Experimentally, unstrained Cu2GeSe3 (Cc) has a volume of 21.48 Å³/atom (293 K, diffraction). With r²SCAN, we obtain for orthorhombic Cu2GeSe3 (Imm2) (under biaxial strain of +1% in the (001) plane) a volume of 22 Å³ per atom. Calculations on Cl5InLi2 (I4/m) with HSE06@PBE yield a calculated smallest direct gap of 4.278 eV. With PBE, we obtain for a sheet of Se4TaW (biaxial strain ε∥ = +1.5%) a calculated band gap of 0.0 eV. With WC, we obtain for PtSbSr (P-6m2) (under biaxial strain of +1.5% in the (0001) plane) a density of states within about 0.2 eV of the Fermi level of 0.468 states/eV per atom and a mean Fermi velocity of 6.053 10⁵ m/s. With r²SCAN, we obtain for Mn4P (Pm-3m) (remark: not the ground state) a density of states within about 0.2 eV of the Fermi level of 0.569 states/eV per atom, a spin polarisation near the Fermi level of -44.90 % and a largest spin moment on one atom of 4.244 μB. With PBEsol, we obtain for Nb2Pd3Se8 (Pbam) (3 GPa) a hole mass (harmonic mean over directions) of 0.586 m_e. Calculations on δ-MoN (P63mc) (+2% biaxial strain in the (0001) plane) with PW91 (remark: doubtful: the average over energy may be far from the value at the Fermi level itself, and can even change the other way) yield a density of states within about 0.4 eV of the Fermi level of 0.396 states/eV per atom. Calculations on ordered In0.5Ga0.5P0.75Sb0.25 (Cm) with SevenNet-l3i5 (machine-learned potential) yield an energy of formation of -0.2 eV per atom. Experiment gives CdTe (F-43m) at ambient pressure a volume of 34.01 Å³/atom (diffraction). With PET-OMat-S+D3(BJ) (machine-learned potential), we obtain for wurtzite CdTe (P63mc) (at 1 GPa) a volume of 34 Å³ per atom. Calculations on cubic perovskite I3KSn (Pm-3m) (2 GPa) with PET-MAD-S 1.6 (machine-learned potential) yield a lowest optical phonon at the zone centre (negative if imaginary) of -31.18 cm⁻¹. In the lab, AlO4P (P3221) shows a volume of 12.89 Å³/atom (diffraction). Calculations on berlinite (AlO4P) (P3221) with PBEsol yield a volume of 13 Å³ per atom. Calculations on BaO6PbSrZr (F-43m) with MACE-MPA-0 (machine-learned potential) yield a lowest optical phonon at the zone centre (negative if imaginary) of -160.7 cm⁻¹. Calculations on CdMgS3Zn (P3m1) with PBE yield a volume of 23 Å³ per atom. Measurements on SeZn (P63mc) find a band gap of 2.8 eV (wurtzite, 300 K, direct). With HSEsol, we obtain for wurtzite SeZn a calculated band gap of 2.2 eV. Calculations on Na2HgO2 (I4/mmm) (+3.6% shear strain between [100] and [001]) with GW (G0W0@PBEsol) yield a calculated smallest direct gap of 3.623 eV. Calculations on Al2O6SrZr (R32) (16 GPa) with PBE (remark: doubtful) yield a hole mass (harmonic mean over directions) of 1.091 m_e. With r²SCAN, we obtain for ordered Ge0.2Si0.8C (Cm) (remark: doubtful) a mean electron mass of 0.30 electron masses. With HSE06@PBE, we obtain for GaAlAs2 (P3m1) (+3% biaxial strain in the (0001) plane) a calculated band gap of 1.0 eV. With PBEsol, we obtain for IrNi4Pt3Si8 (Pm) a volume of 13 Å³ per atom. Calculations on Sn4S5Se3 (Cm) with PET-OMAD-S (machine-learned potential) yield an energy of formation of -0.4 eV per atom. Calculations on ordered LuGa0.5Al0.5O3 (R3) with PBEsol yield an energy of formation of -3.0 eV per atom. With MACE-MPA-0+D3(BJ) (machine-learned potential), we obtain for ordered AlP0.5As0.5 (R3m) a lowest optical phonon at the zone centre (negative if imaginary) of 91.25 cm⁻¹. With PET-OMat-S (machine-learned potential), we obtain for a sheet of SeTeW (biaxial strain ε∥ = +2.25%) an energy relative to the unstrained cell of 12.38 meV/atom and a mean in-plane stress, positive in tension of 2.477 N/m. Calculations on O5PbS2 (P21/c) with PBE+rVV10L yield a hole mass (harmonic mean over directions) of 1.563 m_e.